compound; space group; case; method; remark; result; measured
GaAlN2; P3m1; +2.4% biaxial strain in the (0001) plane, other dimensions held; HSE06@PBE; -; calculated band gap 3.54 eV; -
La2O3; P-3m1; -; GW (G0W0@PBE); -; calculated band gap 5.61 eV; band gap = 6.0 eV (indirect, approximate)
GeBi₂Te₄; R-3m; external pressure of 2 GPa; rVV10; -; volume 32.3 Å³/atom; GeBi2Te4 (R-3m) at ambient pressure: volume = 29.61 Å³/atom (diffraction)
GaAl3N4; Pm; Pm order with 33% unlike pairs; DFT (PBE); -; "density 3.931 g/cm³; mean distance to the nearest neighbour 1.909 Å; lattice constant a 5.082 Å; lattice constant b 3.150 Å; lattice constant c 10.91 Å; β of the conventional cell 90.03 °"; -
ScYSi₂O₇; C2; -; DFT (PBE); doubtful; hole mass (harmonic mean over directions) 2.333 m_e; -
H2CoSeO5; C2/c; -; DFT (PBE); doubtful; hole mass (harmonic mean over directions) 4.580 m_e; -
CaZn₅; P6/mmm; -; CHGNet 0.3.0 (machine-learned potential); -; bulk modulus 61 GPa; -
EuB₆; Pm-3m; -; DFT (PBEsol); -; volume 10.0 Å³/atom; volume = 10.51 Å³/atom (diffraction)
wurtzite ZnSe; P6₃mc; (0001) in-plane biaxial strain of +0.75%; DFT (PBEsol); -; "energy relative to the unstrained cell 0.870 meV/atom; mean in-plane stress, positive in tension 0.962 GPa"; -
Pb₄Ti₂Sb₂O₁₃; Imm2; (100) in-plane biaxial strain of -1.5%; PET-OMat-S (machine-learned potential); -; volume 13.7 Å³/atom; -
Li4AgCuSb2; R3m; -; DFT-LDA; doubtful: it includes the strain energy of another functional's geometry; formation energy -0.44 eV/atom; -
MgCo₆Ge₆; P6/mmm; (10-10) in-plane biaxial strain of -0.5%; DFT-LDA; -; calculated band gap 0.00 eV; -
Pt₄VSi₃; Pm; -; WC; doubtful: it relaxed to a cell whose proportions differ from the given one's by over 8%; volume 14.8 Å³/atom; -
Sc₃InAl₂N₆; Cm; -; r2SCAN meta-GGA; -; calculated smallest direct gap 2.689 eV; -
ordered In₀.₅Ga₀.₅S; P-6m2; external pressure of 1.5 GPa; PBE+D3(BJ); doubtful; mean electronic relative permittivity 7.173; -
C; Fd-3m; +1% biaxial strain in the (111) plane; DFT (PBE); -; "energy relative to the unstrained cell 3.554 meV/atom; mean in-plane stress, positive in tension 11.99 GPa"; -